DFT results

pyrochlore Bi2Ru2O7 (biaxial ε∥ = -1.5%, (110) plane) was studied in r²SCAN, where its V/N equals 12.2 Å³ per atom. In4As3P (space group P-43m) was studied in HSE, where its calculated minimum direct energy gap equals 0.386 eV. Within r2SCAN+D3(BJ), In2Ga2Se3Te (space group P3m1) (shear strain of +0.75% between the [1-100] and [0001] directions) is found to have an E_strained − E_unstrained of 0.054 meV/atom and a stress in shear of 0.067 GPa. LiNO2 (space group Imm2) was studied in PBEsol+D3, where its calculated band gap equals 1.85 eV. Li4SnSiP4 (space group Amm2) (at p = 3 GPa) was studied in GGA-PBEsol, where its density of electronic states g(E) within roughly 0.2 eV on either side of the Fermi level equals 0.196 states/eV per atom. Within MACE-MPA-0 (machine-learned potential), KLaRu2O6 (space group P4/mmm) is found to have a V/N of 12.8 Å³ per atom. Within r²SCAN, La3Ag3Si2Ge (space group P-6) (+0.5% biaxial strain in the (0001) plane) is found to have an E_strained − E_unstrained of 0.362 meV/atom and a mean in-plane normal stress in the tension-positive convention of 0.579 GPa. Ga5AlAs6 (space group R3) was studied in GFN1-xTB (tight binding), where its bulk modulus B equals 54 GPa. Within GGA-PBEsol, spinel CoGa2O4 (remark: not the ground state) is found to have a total magnetic moment per atom of 0.43 μB/atom. BaSnO2 (space group P4mm) was studied in rev-vdW-DF2, where its bulk modulus B equals 60 GPa. SC16 GaAs (space group Pa-3) (at 1.5 GPa) was studied in Tersoff (force field), where its V/N equals 20.1 Å³ per atom. Measurements on GaAs (F-43m) at ambient pressure find a volume of 22.59 Å³/atom (diffraction). In2AsP (space group P-4m2) (-2.4% biaxial strain in the (001) plane) was studied in GGA-PBE, where its calculated band gap equals 0.17 eV. Within MACE-MPA-0 (machine-learned potential), ZrPtSi (space group Pnma) (+3.6% shear strain between [001] and [010]) (remark: without LO-TO splitting) is found to have a maximum zone-center phonon frequency (no LO-TO splitting) of 346 cm^-1. Within GGA-PBEsol, Cs2HgBr4 (space group P21) is found to have a V/N of 39.7 Å³ per atom. Experiment gives Cs2HgBr4 (Pnma) a volume of 40.19 Å³/atom (diffraction). WMo3Se8 (space group P-6m2) was studied in HSE06@PBE, where its calculated minimum direct energy gap equals 1.812 eV. L12 TaCo3 (space group Pm-3m) (+3% biaxial strain in the (111) plane, other dimensions held) was studied in GGA-PBEsol (remark: doubtful), where its E_strained − E_unstrained equals 39.45 meV/atom. Within PET-OMat-S (machine-learned potential), CoPdSi2 (space group P21) (biaxial ε∥ = -3%, (001) plane) is found to have an E_strained − E_unstrained of 11.89 meV/atom and a mean in-plane normal stress in the tension-positive convention of -4.641 GPa. Within GW (G₀W₀@PBE), Ga3PAs2 (space group P3m1) (shear strain of +3.38% between the [1-100] and [0001] directions) is found to have a calculated band gap of 1.50 eV. NbTaCo6 (space group P4/mmm) was studied in DFT-LDA, where its V/N equals 11.3 Å³ per atom. Within revPBE, Mn3InN (space group Pm-3m) is found to have a total magnetic moment per atom of 0.66 μB/atom. When it is measured, the saturation moment per atom is 0.618 μB (perovskite, ferromagnetic, per Mn atom). NaAuO (space group Cmme) was studied in GGA-PBEsol (remark: without LO-TO splitting), where its maximum zone-center phonon frequency (no LO-TO splitting) equals 633 cm^-1. Within GGA-PBE, CuZn2AlSe4 (space group I-42m) is found to have a calculated band gap of 0.82 eV. w-AlN (uniaxial [0001] strain of -1.2%) was studied in PBE+D3(BJ), where its calculated band gap equals 4.29 eV. Experimentally, unstrained AlN (wurtzite, P63mc) has a band gap of 6.2 eV (300 K, direct). Within GGA-PBE, CsCrP2Se7 (space group C2) (uniaxial [100] strain of +1%, laterally clamped) is found to have a maximum site-projected spin moment of 2.848 μ_B, an E_strained − E_unstrained of 0.440 meV/atom and an applied uniaxial stress (σ > 0 for tension) of 0.474 GPa.